Formula  Space group  Case  observed  Theory  Calculated E$_{gap}$ [eV]
tetragonal Cs$_{2}$PbSnI$_{6}$  No. 123  -  Cs2PbSnI6 (alloy, Pnma): band gap = 1.35 eV (film, optical absorption onset)  HSE03  0.78
HfGeO4  Cmmm  -  -  WC  1.61
Na6ZnSn2  C2/m  (010) surface, 10.9 Å film  -  GGA-PBEsol  0.00
LiNbO3-type lithium tantalate  -  -  band gap = 4.64 eV (optical absorption edge)  HSE06@PBE  5.65
Zr3N4  I-43d  -  Zr3N4 (cubic Th3P4 type, I-43d): band gap = 1.6 eV (direct; spectroscopy combined with theory, soft X-ray spectroscopy)  GGA-PBEsol  1.46
InAlSe$_{2}$  -  sheet  -  HSE  2.48
fluorite-type AuGa$_{2}$  -  -  band gap = 0 eV (CaF2 type, a metal, no gap)  PBE+D3(BJ)  0.00
SiO$_{2}$ (silicon dioxide)  -  (0001) film, ca. 7 Å thick, outermost oxygen exchanged for sulfur  -  HSE06@PBE  4.04